Within vdW-DF-cx, a freestanding sheet of Cu2Sb2Se5 (biaxially strained in plane by -1%) is found to have a computed Eg of 0.00 eV.

Within PET-OMat-S (machine-learned potential), V2Al [P42/mnm] is found to have an elastic constant C44 of 58.55 GPa.

Within revTPSS, fcc Y is found to have a cell volume per atom of 31.7 Å^3/atom. In the lab, Y (P63/mmc) shows a volume of 33.01 Å³/atom (diffraction).

CuMnO2 [C2/m] (+0.75% uniaxial strain along [010]) was studied in PBEsol, where its computed Eg equals 0.00 eV.

Within GW (G0W0 from LDA), ordered Sn0.5Ge0.5Te [Cm] (remark: doubtful: the step to a band edge, which was taken from another method's bands, may not hold here) is found to have a computed Eg of 0.33 eV.

Within rigid-ion Morse (force field), Ba2ZrTiO6 [P4mm] (uniaxially strained by -1% along [100]) is found to have a cell volume per atom of 13.7 Å^3/atom.

Hg2STe [P3m1] (+1% biaxial strain in the (0001) plane) was studied in Stillinger-Weber (force field), where its lowest Γ-point phonon frequency excluding acoustic modes (imaginary reported as negative) equals 45.05 cm-1.

Within PBEsol, ThO2 [Fm-3m] (+2% biaxial strain in the (001) plane) (remark: doubtful) is found to have a conduction-band effective mass of 1.38 m_0.

A freestanding sheet of ordered WS1.5Se0.5 (at the lattice parameters of Ti2S3Se) was studied in PBE (remark: doubtful), where its CBM depth below vacuum equals 4.12 eV.

Within PBE, In2AlN3 [I-4m2] is found to have a cell volume per atom of 14.1 Å^3/atom.

Within PBEsol, a freestanding sheet of WS2 is found to have a CBM depth below vacuum of 3.80 eV.

NbCrSi [P-62m] (at the lattice parameters of NbCrGe) was studied in PBE, where its electronic density of states near the Fermi level (within about 0.2 eV) equals 0.560 states/eV per atom.

Cu2NiO3 [P42/mmc] (+2.4% uniaxial strain along [110]) was studied in PBE, where its cell volume per atom equals 10.9 Å^3/atom.

Within PET-OMat-S (machine-learned potential), MoSi2-type FeAl2 [I4/mmm] is found to have a cell volume per atom of 12.8 Å^3/atom.

A freestanding sheet of NaSbSeTe (uniaxial ε = +1.2% along the shortest lattice translation) was studied in r2SCAN+D3(BJ), where its CBM depth below vacuum equals 4.41 eV.

InAlPAs [R3m] was studied in SevenNet-l3i5 (machine-learned potential) (remark: without LO-TO splitting), where its highest optical phonon frequency at Γ equals 358 cm-1.

Ba2HfZrO6 [Fm-3m] was studied in HSE06@PBE, where its computed lowest direct band-gap energy E_dir equals 5.200 eV.

Within LDA, HfSi [Cmmm] is found to have a theoretical density of 10.33 g/cm3, an average nearest-neighbor distance of 2.701 Å, a lattice parameter a of 3.828 Å, a cell length b of 4.550 Å, a lattice constant c of 3.812 Å and an average Hf-site bond length (12 nearest neighbors) of 2.881 Å. As measured, HfSi (FeB type, Pnma) has a density of 10.27 g/cm³.

Within PBE, AlNi [R-3m] is found to have an electronic density of states near the Fermi level (within about 0.2 eV) of 0.389 states/eV per atom and an average vF of 6.466 10⁵ m/s.

Within LAK, a sheet of MoWS4 (+3% uniaxial strain in its plane, at right angles to a shortest lattice vector) is found to have a CBM depth below vacuum of 4.39 eV.

zinc-blende GaN [F-43m] (+1.5% uniaxial strain along [001]) was studied in Tersoff (force field), where its elastic strain energy equals 1.296 meV per atom and its uniaxial normal stress (compression negative) equals 2.463 GPa.

NaNbS2 [P6_3/mmc] ((10-10)-plane biaxial strain: +3%) was studied in HSE06@PBE, where its computed Eg equals 0.83 eV.

MoP [I4_1md] was studied in PBEsol, where its electronic density of states near the Fermi level (within about 0.2 eV) equals 0.590 states/eV per atom and its average vF equals 4.088 10⁵ m/s.

Within GLLB-SC, GeSiO4 [P21/c] (-1% uniaxial strain along [001]) is found to have a computed lowest direct band-gap energy E_dir of 4.878 eV.

Within PBE, a freestanding sheet of Bi4SSe2Te3 is found to have an average nearest-neighbor distance of 2.994 Å, a thickness d from the bottommost to the topmost atom of 7.257 Å, a lattice parameter a of 4.275 Å, a cell length b of 7.408 Å and an average Bi-site bond length (6 nearest neighbors) of 3.045 Å.

Within PBE, NiCo3Si8 [Cmmm] (-0.8% biaxial strain in the (010) plane) is found to have an electronic density of states near the Fermi level (within about 0.4 eV) of 0.267 states/eV per atom, an elastic strain energy of 0.983 meV per atom and an average in-plane stress (tensile positive) of -1.613 GPa.

WNb2C3 [P-3m1] (at 2.5 GPa) was studied in LDA (VWN), where its computed Eg equals 0.00 eV.

Within PBE, LiLa2ZnTl2 [P-6m2] is found to have an E_form of -0.32 eV atom⁻¹.

Within SevenNet-l3i5 (machine-learned potential), ZrCo6Ge3Si3 [P-6m2] is found to have an E_form of -0.46 eV atom⁻¹.

Within PBEsol, LiCaAlF6 [P312] is found to have an energy per atom referenced to the P-31c atomic arrangement of 0.692 meV per atom.

Y12Co6Pb [Im-3] was studied in PBE, where its cell volume per atom equals 24.1 Å^3/atom.

MnFePd3Ni3 [P-4m2] ((001)-plane biaxial strain: -0.5%) was studied in PBEsol, where its lattice parameter a equals 3.661 Å, its lattice constant c equals 7.446 Å, its theoretical density equals 10.09 g/cm3, its average nearest-neighbor distance equals 2.545 Å, its minimum distance from Mn to its nearest neighbors equals 2.588 Å and its maximum first-shell Mn–neighbour separation r_max equals 2.701 Å.